{"formula": "Ta2 W5", "sg": "C2/m, monoclinic", "xc": "DFT-PBEsol", "mean atomic volume [Å³/atom]": 16.2}
{"formula": "Al7 Co5", "sg": "Amm2, orthorhombic", "case": "under +4.5% shear between [100] and [010]", "xc": "GAM", "mean density of states in a window of roughly ±0.4 eV centred on E_F [states/eV per atom]": 0.851, "spin polarisation near the Fermi level [%]": -44.24, "maximum site-projected spin moment [Bohr magnetons]": 1.205}
{"formula": "rock-salt CsH", "sg": "Fm-3m, cubic", "xc": "DFT-PBEsol", "calculated minimum direct energy gap [eV]": 2.066, "experimental value": "band gap = 4.4 eV (at zero pressure)"}
{"formula": "YSc2Al3N6", "sg": "Cm", "xc": "DFT-r2SCAN", "calculated energy band gap [eV]": 1.29}
{"formula": "ordered KBr₀.₅I₀.₅", "sg": "P4/mmm, tetragonal", "xc": "PBEsol+D3", "C13 [GPa]": 4.44, "C33 [GPa]": 41.45, "C44 [GPa]": 4.26, "Voigt-Reuss-Hill Poisson ratio ν_VRH": 0.293, "polycrystalline longitudinal sound velocity [km s⁻¹]": 2.992, "transverse sound velocity v_t of the polycrystalline aggregate [km s⁻¹]": 1.619}
{"formula": "As6 B1 In5", "sg": "Pm, monoclinic", "case": "+2% biaxial strain parallel to (001)", "xc": "DFT-PBEsol", "mean atomic volume [Å³/atom]": 26.0}
{"formula": "F9 Ga1 Sc2", "sg": "P-3m1, trigonal", "case": "-3.6% uniaxial strain parallel to [0001]", "xc": "DFT (LDA)", "remark": "doubtful", "orientationally averaged effective hole mass (harmonic average) [m₀]": 3.003}
{"formula": "CH₇N₇O₄", "sg": "Pc, monoclinic", "case": "-2% biaxial strain parallel to (001)", "xc": "rVV10", "mean atomic volume [Å³/atom]": 8.9, "experimental value": "unstrained CH7N7O4 (Pc): volume = 9.59 Å³/atom (293 K, diffraction)"}